compound  space group  system  expt.  functional  remark  result
Li5Nd4LuSe2S8  P-1  (1-21) surface  -  r²SCAN  -  surface energy 0.48 J/m²
KMnCl3  P4/mbm  -  KMnCl3 (β): Curie-Weiss temperature 1.5 K (fit above 24.3 K)  r2SCAN+U fit to orders  -  magnon bandwidth by the fit to orders 13 meV; Curie-Weiss temperature by the fit to orders -146 K; magnon speed by the fit to orders 5.9 km/s; mean-field Néel temperature by the fit to orders 123 K
GdMo2BeB5  P63/mmc  -  -  r²SCAN  -  formation energy -0.46 eV per atom
LiHfZrN3  R-3m  -  -  r²SCAN  -  formation energy -1.59 eV per atom
ThAsO  P4/nmm  -  -  GGA-PBE  -  formation energy -2.27 eV per atom
NaBiAl2O6  R3  -  -  HSE  -  computed least direct gap 2.37 eV
TiIF3  P4/nmm  -  -  r2SCAN+D4  -  formation energy -2.91 eV per atom
Cs2AuSn  I-42m  -  -  GGA-PBE  -  density 4.40 g/cm³; energy above competing phases 20 meV/atom; cohesive energy 2.22 eV/atom
LiSi2BN4  Pc  -  -  GGA-PBE  -  magnetic moment 0.00 μB per atom
Li4ZrO4  P-43m  -  -  r2SCANh  -  magnetic moment 0.00 μB per atom
FeVO4  I-4  -  FeVO4 (P-1): ordered moment 4.51 μB (for Fe, the largest of three sites, along the ellipse's major axis, at 2 K, by neutron diffraction)  PBE+U  -  largest atomic moment 3.68 μB; magnetisation 0.00 T; lead of parallel spins over the best other order -25 meV per magnetic atom
Ba3Yb2O5Te  P4/mmm  -  -  r²SCAN  -  formation energy -3.00 eV per atom
CoTiF8  Imm2  -  -  r2SCAN+U  the magnetic order is undecided  magnetic moment 0.10 μB per atom
KLi2BN2  I4/mmm  -  -  r2SCAN+rVV10  -  magnetic moment 0.00 μB per atom
LaPdBi  P63/mmc  -  -  r2SCAN+rVV10  -  formation energy -1.03 eV per atom
Tm2NiSiO6  P21/c  -  -  GGA-PBE  -  density 8.36 g/cm³; energy above competing phases 134 meV/atom
α-KLuW2O8  -  -  -  r²SCAN  -  density 7.61 g/cm³; energy above competing phases -43 meV/atom; cohesive energy 6.39 eV/atom
CsCdBr3  Imma  -  -  PBEsol, harmonic  -  lowest optical phonon at Γ (negative if imaginary) by PBEsol 14 cm⁻¹; highest phonon at Γ without the LO shift by PBEsol 176 cm⁻¹; lowest phonon among the waves that double the cell (negative if imaginary) by PBEsol 13 cm⁻¹; most imaginary phonon (negative, or 0 if there is none) by PBEsol 0 cm⁻¹; top of the phonon spectrum by PBEsol 181 cm⁻¹; mean phonon frequency by PBEsol 73 cm⁻¹
Rb2MgH4  Pnma  -  -  DD-RSH-CAM with spin-orbit coupling  -  computed band gap 6.86 eV
Zr2AlSi  Amm2  -  -  r²SCAN  -  volume 18.8 Å³ per atom
Ti2NbB6  P6/mmm  -  -  r²SCAN  -  computed band gap 0.00 eV
Cs2RbCl3  P-3m1  -  -  the Bethe-Salpeter equation (on r2SCAN's bands)  -  binding energy of the lowest singlet exciton by the Bethe-Salpeter equation 0.834 eV; height of the first bright exciton above the lowest singlet 0.000 meV; separation of the lowest singlet from the first that isn't dark 0.000 meV; total oscillator strength of the first bright exciton 4.80 per nm³; best-polarised oscillator strength of the first bright exciton 14.4 per nm³; height of the lowest singlet exciton above the lowest triplet 176.5 meV
Heusler Ru2MnSb  -  -  -  r²SCAN  -  shear modulus 107 GPa; Young's modulus 274 GPa
Ra2MnIF5  Immm  -  -  HSE  -  volume 21.6 Å³ per atom